C12: theory against experiment

### trigonal LaF3
| source | value | notes |
|---|---|---|
| r2SCAN | 89.5 GPa | calculated |
| expt. | 88 GPa | Brillouin scattering |

### cubic Mg2Sn
| source | value | notes |
|---|---|---|
| LDA | 30.08 GPa | calculated |
| PBE0 | 25.9 GPa | calculated |
| HSE06 | 25.9 GPa | calculated |
| PBE | 26.36 GPa | calculated |
| r2SCAN | 25.69 GPa | calculated |
| PBEsol | 27.62 GPa | calculated |
| revPBE | 23.3 GPa | calculated |
| r2SCAN+D3(BJ) | 27.61 GPa | calculated |
| expt. | 20.8 GPa | 300 K |

### RbCdF3 (Pm-3m)
| source | value | notes |
|---|---|---|
| PBE | 31.37 GPa | calculated |
| RPBE | 25.72 GPa | calculated |
| SevenNet-0 (machine-learned potential) | 31.6 GPa | calculated |
| expt. | 37.3 GPa | - |

### beta-PbF2
| source | value | notes |
|---|---|---|
| r2SCAN | 59.2 GPa | calculated |
| HSE06 | 52.3 GPa | calculated |
| PBE0 | 52.9 GPa | calculated |
| PBE+D3 | 52.5 GPa | calculated |
| PBEsol | 59.44 GPa | calculated |
| LDA | 70 GPa | calculated |
| r2SCAN+rVV10 | 63.3 GPa | calculated |
| PBE | 49.57 GPa | calculated |
| expt. | 47.2 GPa | cubic, single crystal, 300 K |
| expt. | 46.63 GPa | cubic, single crystal, 298 K |

### 4H-SiC
| source | value | notes |
|---|---|---|
| PET-OMat-S (machine-learned potential) | 102.8 GPa | calculated |
| r2SCAN | 108.6 GPa | calculated |
| PET-MAD-S 1.6 (machine-learned potential) | 107.7 GPa | calculated |
| HSE06 | 114.9 GPa | calculated |
| PET-OMAD-S (machine-learned potential) | 111.9 GPa | calculated |
| LDA | 114.6 GPa | calculated |
| PBEsol | 114.2 GPa | calculated |
| GFN1-xTB (tight binding) | 124.5 GPa | calculated |
| expt. | 95 GPa | hexagonal (4H, 6H), single crystal, one value given for both 4H and 6H |

### tetragonal TlInSe2 (I4/mcm)
| source | value | notes |
|---|---|---|
| SCAN | 18 GPa | calculated |
| HSE06 | 14.6 GPa | calculated |
| MS2 | 16.7 GPa | calculated |
| LDA | 21.64 GPa | calculated |
| PBE | 14.5 GPa | calculated |
| r2SCAN | 16.86 GPa | calculated |
| PBE0 | 15 GPa | calculated |
| PBEsol | 17.93 GPa | calculated |
| expt. | 12.59 GPa | single crystal, ultrasonic pulse-echo overlap |

### NbN (Fm-3m)
| source | value | notes |
|---|---|---|
| SCAN | 133 GPa | calculated |
| r2SCAN | 149.3 GPa | calculated |
| PBE | 138.6 GPa | calculated |
| HSE06 | 136 GPa | calculated |
| PBEsol | 146.2 GPa | calculated |
| LDA | 148.7 GPa | calculated |
| LAK | 126 GPa | calculated |
| OFR2 | 137 GPa | calculated |
| expt. | 134 GPa | 295 K, neutron scattering |

### hexagonal WC (P-6m2)
| source | value | notes |
|---|---|---|
| PBE | 231 GPa | calculated |
| HSE06 | 249 GPa | calculated |
| PBE0 | 254 GPa | calculated |
| r2SCAN | 241.3 GPa | calculated |
| LAK | 230 GPa | calculated |
| optB88-vdW | 231 GPa | calculated |
| PET-OMat-S (machine-learned potential) | 201.9 GPa | calculated |
| LDA | 257 GPa | calculated |
| expt. | 254 GPa | single crystal, ultrasonic pulse-echo |